Crystal, Space group, Case, lab value, Functional, Remark, Result
CoPd₃, R3̄m, under 10 GPa pressure, "CoPd3 (phase not stated) at ambient pressure: ordered moment 1.92 μB (for Co, neutron diffraction)", r²SCAN, -, N(E) within ~0.2 eV of EF 0.825 states/eV per atom; mean Fermi speed 4.315 10⁵ m/s; electron spin polarization in an energy window around EF -58.10 %; maximum local spin moment 2.208 μ_B; orbital moment m_orb of the most strongly magnetic element 0.111 μ_B
strontium orthostannate, P2₁/c, +1.6% [010] uniaxial strain, "unstrained Sr2SnO4 (Cmce): optical gap 4.6 eV (roughly, at an unstated temperature, by optical absorption)", PBE0, -, calculated electronic band gap 4.77 eV
CsPo, Pbam, +3% biaxial strain in the (001) plane, -, PBEsol, -, mean atomic volume 46.4 Å3/atom
Fe₄CoMn₃, P4/mmm, -, -, PBEsol, doubtful, mass density 8.963 g/cm3; mean nearest-neighbour distance 2.437 angstrom; a 2.440 angstrom; lattice parameter c 13.91 angstrom; mean distance between the manganese site and the 12 closest atoms 2.446 angstrom
Hf3ZrS5Se3, P3m1, -, -, HSE03, -, calculated electronic band gap 0.61 eV
CsRbPtCl₄Br₂, I4̄m2, -, -, PBEsol, without LO-TO splitting, top zone-centre optical mode 326 cm-1
NbAu, P4/mmm, -, -, r²SCAN, -, mass density 13.85 g/cm3; mean nearest-neighbour distance 2.880 angstrom; a 2.880 angstrom; lattice parameter c 4.192 angstrom; mean distance between the niobium site and the 12 closest atoms 2.908 angstrom
Pt2Sn3, P21/m, -1.5% biaxial strain in the (010) plane, unstrained Pt2Sn3 (P63/mmc): volume 21.08 Å³/atom (diffraction), BEEF-vdW, -, mean atomic volume 24.0 Å3/atom
Ir₂RhCo₄Ni, P4/mmm, -, -, PBEsol+DMFT, -, largest screened d-shell local moment in the paramagnetic phase 0.499 μ_B; maximum equal-time d-shell moment 1.580 μ_B; quasiparticle mass renormalization 1.638
Cs3RbK2P2, P3m1, -, -, WC, -, calculated min. direct gap 0.341 eV
K₂Li₄SbAs, Pmm2, "biaxial ε∥ = +2.25%, (001) plane", -, PBEsol, -, median photon energy of the optical transitions 3.317 eV; total energy per atom referenced to zero strain 3.500 meV/atom; average in-plane stress (tensile positive) 1.041 GPa
Hf2PtNi, P21/m, -, -, mBEEF, doubtful: it includes the strain energy of another functional's geometry, formation energy -0.92 eV atom⁻¹